Calculated properties

We ran r2SCAN+rVV10 on Er6Ga2Al (Pnma, No. 62) and found that its volume is 24 Å³/atom.

When SrDy2O4 (Pnma, No. 62) is calculated with r2SCAN+rVV10, the volume is 14 Å³/atom.

When Ag3ZnIn (P21/m) is calculated with r²SCAN, the volume is 18 Å³/atom.

When SrAg3 (Pnma) is calculated with r²SCAN, the volume is 24 Å³/atom.

When TiIn (P4/mmm, No. 123) is calculated with r²SCAN, the volume is 19 Å³/atom.

When Ta2S (P4/nmm, No. 129) is calculated with vdW-DF3-opt2, the volume is 17 Å³/atom. Experimentally, Ta2S (Pbcm) has a volume of 17.35 Å³/atom (diffraction).

We ran r²SCAN on VWNi6 (P4/mmm) and found that its volume is 11 Å³/atom.

We ran rev-vdW-DF2 on ThOs2Ge2 (I4/mmm, No. 139) and found that its volume is 18 Å³/atom.

We ran r2SCAN+rVV10 on Sn5SbTe4 (I4/mmm, No. 139) and found that its volume is 31 Å³/atom.

We ran r²SCAN on Cr3Se8 (R-3) and found that its volume is 21 Å³/atom.

We ran r²SCAN on Mg2SCl2 (P-3m1) and found that its volume is 21 Å³/atom.

When Sn7SiO16 (Immm) is calculated with r²SCAN, the volume is 12 Å³/atom.

We ran r²SCAN on sodium orthotellurate (Na6TeO6) (P2_1/c, No. 14) and found that its volume is 13 Å³/atom.

When ordered BeGe0.5Si0.5P2 (I-4, No. 82) is calculated with r²SCAN, the volume is 17 Å³/atom.

We ran HSEsol on magnesium ditantalate (MgTa2O6) (Pnma, No. 62) and found that its volume is 11 Å³/atom. When MgTa2O6 (P42/mnm) is measured, the volume is 11.38 Å³/atom (diffraction).

When Na2ZrSe3 (C2/m, No. 12) is calculated with r²SCAN, the volume is 24 Å³/atom. When it is measured, the volume is 23.81 Å³/atom (diffraction).